Task: estimate the PBEsol result for rock-salt CsBr (Fm-3m).
Answer: calculated direct band gap 4.318 eV
When CsBr (CsCl type, Pm-3m) is measured, the band gap is 7.3 eV (mostly low-temperature values).

Q: What does r²SCAN give for lutetium arsenate (I41/amd)?
A: The calculated direct band gap is 4.368 eV.

Task: estimate the HSE06@PBE result for Ga2AlP2N (Cm).
Answer: calculated direct band gap 1.279 eV

Q: What does PBEsol give for cubic boron nitride (uniaxial strain ε = -1.2% along [110])?
A: The calculated direct band gap is 8.612 eV.
When BN (hexagonal (layered), P63/mmc) is measured, the smallest direct gap is 6.42 eV (film, 300 K, photocurrent excitation spectroscopy).

Task: estimate the revPBE+D3(BJ) result for zinc blende ZnS.
Answer: calculated direct band gap 2.298 eV
Measurements on ZnS (F-43m) find a band gap of 3.66 eV (zincblende, 300 K).

Task: estimate the GW (G₀W₀@PBE) result for BaMg2Sb2 (P-3m1) (at 1.5 gigapascals).
Answer: calculated direct band gap 2.149 eV

Task: estimate the HSE03 result for zinc-blende ZnSe (F-43m) (+1% biaxial strain in the (110) plane).
Answer: calculated direct band gap 2.192 eV
Experiment gives unstrained ZnSe (zincblende, F-43m) a band gap of 2.7 eV (298 K).

Q: What does PBEsol give for InGaAlSb3 (Imm2)?
A: The calculated direct band gap is 0.186 eV.

Q: What does HSE06 give for SiSn (P-6m2) ((0001) in-plane biaxial strain of +2.25%) (remark: doubtful: the step to a band edge, which was taken from another method's bands, may not hold here)?
A: The calculated direct band gap is 0.379 eV.

Q: What does GW (G₀W₀@PBE) give for w-aluminum nitride?
A: The calculated direct band gap is 5.651 eV.
Experimentally, it has a band gap of 6.2 eV (wurtzite, 298 K).

Task: estimate the TASK result for B3 beryllium telluride (at 4 gigapascals).
Answer: calculated direct band gap 4.608 eV
When BeTe (F-43m) at ambient pressure is measured, the smallest direct gap is 4.2 eV.

Task: estimate the WC result for InAlN2 (P3m1) ((0001) in-plane biaxial strain of +0.8%).
Answer: calculated direct band gap 0.946 eV
Experimentally, Al0.5In0.5N (alloy, wurtzite, P63mc) has an optical gap of 2.56 eV (film, sputtered on sapphire, degenerate n-type 10^20-10^21 cm-3, Burstein-Moss shifted).

Task: estimate the HSE06 result for InAl2NAs2 (I-4m2) ((001) in-plane biaxial strain of -1%).
Answer: calculated direct band gap 0.178 eV

Q: What does MS2 give for rock-salt SrTe (Fm-3m)?
A: The calculated direct band gap is 2.798 eV.
In the lab, SrTe (Fm-3m) shows a smallest direct gap of 3.6 eV (optical spectroscopy).

Q: What does B3LYP give for delafossite copper aluminum oxide (R-3m)?
A: The calculated direct band gap is 4.461 eV.

Task: estimate the HSE06@PBE result for GeSiC2 (P-6m2).
Answer: calculated direct band gap 2.308 eV

Q: What does LDA (VWN) give for zinc silicon nitride (P3m1)?
A: The calculated direct band gap is 0.848 eV.

Task: estimate the HSE06@PBE result for KTaO3 (Pm-3m).
Answer: calculated direct band gap 4.535 eV
Measurements on KTaO3 (Pm-3m) find a smallest direct gap of 4.35 eV (single crystal, spectroscopic ellipsometry).

Q: What does GW (G₀W₀@PBE) give for CaMg2Bi2 (P-3m1)?
A: The calculated direct band gap is 1.108 eV.

Q: What does LDA give for GaAl3P2As2 (P-4m2)?
A: The calculated direct band gap is 1.454 eV.

Task: estimate the PBEsol0 result for zinc blende gallium phosphide ((001) in-plane biaxial strain of +0.75%).
Answer: calculated direct band gap 3.350 eV
In experiments on unstrained GaP (zincblende, F-43m), the smallest direct gap is 2.78 eV (300 K, at zone centre).

Q: What does PW91 give for zinc blende indium phosphide (at 1.5 gigapascals)?
A: The calculated direct band gap is 0.717 eV.
In the lab, InP (sphalerite, F-43m) at ambient pressure shows a band gap of 1.35 eV (at Γ).

Task: estimate the GW (G₀W₀@PBE) result for rock salt lithium iodide (uniaxial strain ε = +2% along [001]).
Answer: calculated direct band gap 6.160 eV
When unstrained LiI (NaCl structure, Fm-3m) is measured, the band gap is 6.1 eV.

Q: What does PBE0@PBE give for Ga3P2As (I-4m2)?
A: The calculated direct band gap is 2.823 eV.

Q: What does mBJ give for lead titanate (P4mm)?
A: The calculated direct band gap is 2.894 eV.

Task: estimate the HSE06 result for cesium hexachloroplumbate(IV) (Fm-3m) (ε_biax = +2.4% in the (001) plane, all other strains zero).
Answer: calculated direct band gap 2.623 eV

Task: estimate the PBE0@PBE result for cubic BAs (F-43m).
Answer: calculated direct band gap 4.757 eV
In the lab, it shows a smallest direct gap of 4.12 eV (zinc blende, 300 K, spectroscopic ellipsometry).

Task: estimate the GLLB-SC result for LiBGeO4 (I-4).
Answer: calculated direct band gap 8.037 eV

Q: What does LDA give for hexagonal chromium disilicide?
A: The calculated direct band gap is 0.496 eV.
Measurements on it find a smallest direct gap of 0.67 eV (optical absorption).

Task: estimate the PBE result for AlB3N4 (P-43m) (+3.38% shear strain between [110] and [001]).
Answer: calculated direct band gap 3.391 eV

Q: What does GFN1-xTB (tight binding) give for wurtzite BP (P63mc) (-3.6% biaxial strain in the (11-20) plane)?
A: The calculated direct band gap is 2.116 eV.
Measurements on BP (F-43m) find a smallest direct gap of 4.25 eV (film, photo- and electroreflectance).

Q: What does LDA give for wurtzite zinc oxide (P63mc)?
A: The calculated direct band gap is 0.786 eV.
In experiments on it, the band gap is 3.44 eV (0 K).